Calculated properties

## GeO$_{8}$Sn$_{3}$ (P2/m)
SevenNet-l3i5+D3(BJ) (machine-learned potential) results
volume: 11.7 Å³ per atom

## BiSi2TaO8 (I-4m2)
MACE-MPA-0 (machine-learned potential) results
lowest optical phonon at the zone centre (negative if imaginary): 113.2 cm⁻¹

## Br$_{2}$ITl$_{3}$ (P$\bar{6}$m2), neutral Tl vacancy (next to 3 Br and 3 I), 24-atom cell, from the pure elements
SCAN results
remark: doubtful: it includes the strain energy of another functional's geometry
defect formation energy: 1.81 eV

## Mg4AsBr3Cl2 (P31m, no. 157), Se at the Br position (Se_Br), substitution level 1/9
r²SCAN results
lattice constant a: 7.478 Å
lattice constant c: 5.522 Å
mean distance from the doped site to its 3 nearest neighbours: 2.523 Å
change in volume per atom: 1.047 %

## Co$_{3}$Pd (Pmm2), Ag at the Pd position, 1 in 8
r²SCAN results
remark: doubtful: it includes the strain energy of another functional's geometry
substitution energy: 1.17 eV

## SSeZr (Imma), Cl at the Se position, 1 in 8
PBE results
substitution energy: -0.86 eV

## Hf3S4Se2 (Cm), sheet, 2 layers
vdW-DF-cx results
remark: doubtful
ionization potential: 5.95 eV

## Ge$_{6}$Sb$_{2}$Si$_{10}$W$_{9}$ (Cm), close pair
PBE results
density of states within about 0.4 eV of the Fermi level: 0.253 states/eV per atom
interaction energy of the pair (negative for attraction): -0.166 eV

## InN$_{3}$ScY (I4mm), (110) face, 9.4 Å film
r²SCAN results
ionization potential: 3.77 eV

## As$_{2}$Ga$_{3}$O$_{12}$P (C2)
PBEsol results
mean distance from P to its 4 nearest neighbours: 1.543 Å
mean distance from As to its 4 nearest neighbours: 1.707 Å

## In$_{2}$SeTe, 2D sheet
PBE results
ionization potential: 5.20 eV

## AlN$_{2}$Sc (Cm), (010) face, 15.4 Å film
rev-vdW-DF2 results
ionization potential: 4.15 eV

## Cr$_{5}$S$_{3}$Te$_{5}$ (Cm)
r²SCAN results
net moment: 1.09 μB per atom

## PbSe$_{5}$Sn$_{4}$ (I4/mmm), Cl at the Se position (next to 4 Pb and 2 Sn), 20% Cl
r²SCAN results
lattice constant a: 4.295 Å
lattice constant c: 30.54 Å
mean distance from the doped site to its 6 nearest neighbours: 3.110 Å
change in volume per atom: 1.726 %

## FeSi-type ruthenium monosilicide (P2$_{1}$3), Ge at the Si position, 1 in 16
PBE results
remark: doubtful: it includes the strain energy of another functional's geometry
substitution energy: 0.83 eV

## Au4O3S3 (C2)
MACE-MPA-0 (machine-learned potential) results
bulk modulus: 45 GPa

## titanium monosilicide, (100)-oriented slab, about 7 Å thick, with Zr for the outermost Ti
PBE results
density of states within about 0.2 eV of the Fermi level: 0.585 states/eV per atom

## Cu6Hg3As4S12 (R3)
PBEsol results
calculated widest gap near the Fermi level: 0.356 eV
calculated gap between filled and empty levels: 0.356 eV

## GeN$_{2}$OSi (Cc)
HSE03 results
calculated band gap: 4.97 eV

## rock-salt ScN (Fm-3m), (001) surface, 13.6 Å film
r²SCAN results
ionization potential: 3.73 eV

## C$_{3}$HfTa$_{2}$ (Immm), (010) face, 9.0 Å film
PBEsol results
work function: 3.51 eV

## Co3NiSi8 (Pm-3m)
PET-OMat-S (machine-learned potential) results
energy of formation: -0.45 eV per atom

## stishovite (silica), N at the O position, 1 in 16
PBE results
remark: doubtful: it includes the strain energy of another functional's geometry
substitution energy: 4.10 eV

## Al$_{3}$CuIrNi (P4mm), (110) face, 4.2 Å film
r²SCAN results
work function: 4.83 eV

## Ni3Sn-type MoRh$_{3}$
PET-OMAD-S (machine-learned potential) results
volume: 13.8 Å³ per atom
experimental value: volume = 14.02 Å³/atom (diffraction)

## AlGa$_{5}$N$_{6}$ (R3)
r²SCAN results
lattice constant a: 5.498 Å
lattice constant c: 15.48 Å

## CIn$_{2}$O (P3m1)
PBEsol results
density of states within about 0.4 eV of the Fermi level: 0.175 states/eV per atom

## bcc iron (Im$\bar{3}$m), (001) face, 21.3 Å film
PET-OMat-S (machine-learned potential) results
surface energy: 2.67 J/m²
experimental value: Fe (α (bcc), Im-3m): mean surface energy = 2.2 J/m²

## Zr2InC MAX phase (P63/mmc)
r²SCAN results
density of states within about 0.4 eV of the Fermi level: 0.298 states/eV per atom

## Al$_{2}$As$_{3}$GaMgMn$_{6}$ (P$\bar{6}$m2)
PBE results
net moment: 0.96 μB per atom

## NiSi$_{2}$Ti (Pmn2$_{1}$), (100) face, 9.5 Å film
r2SCAN+rVV10 results
calculated band gap: 0.00 eV

## AgCu$_{2}$Ni (P2$_{1}$/m)
PBE results
density of states within about 0.4 eV of the Fermi level: 0.587 states/eV per atom